According to LDA, cubic strontium hafnate (space group Pm-3m) (at 4.5 GPa) has a calculated smallest direct gap of 3.885 eV. Experiment gives SrHfO3 (Pnma) a band gap of 6.1 eV (film, spectroscopic ellipsometry).
According to HSE06@PBE, ordered Hg0.25Zn0.75S0.5Se0.5 (space group Cm) (+1.5% uniaxial strain along [100]) has a calculated smallest direct gap of 1.331 eV.
At the PBEsol level, intermetallic LiBaBi (space group P-62m) (+1% uniaxial strain along [0001]) shows a calculated smallest direct gap of 0.533 eV.
According to GW (G0W0@LDA), wurtzite lithium chloride (-1.6% biaxial strain in the (0001) plane) has a calculated smallest direct gap of 8.974 eV. When unstrained LiCl (Fm-3m) is measured, the band gap is 9.4 eV.